First-principles data

## WMo3S3Te5 [Pm], +1.6% biaxial strain in the (001) plane, other dimensions held
PBEsol results
mh* (harmonic average over directions): 1.355 mₑ

## rhombohedral Li₃Ni₃O₈Te [No. 166], -0.8% biaxial strain parallel to (0001)
SevenNet-0 (machine-learned potential) results
E(ε) − E(0): 0.881 meV atom⁻¹
⟨σ∥⟩ (tension positive): -1.750 GPa

## ε-InSe [P-6m2]
PBEsol+D3(BJ) results
K0: 40 GPa
experiment: InSe (3-layer polytype, R3m): bulk modulus 35 GPa (ultrasonic measurement)

## hexagonal-diamond germanium [No. 194]
MACE-MPA-0 (machine-learned potential) results
V/N: 23.6 Å^3/atom
experiment: Ge (Fd-3m): volume 22.63 Å³/atom (diffraction)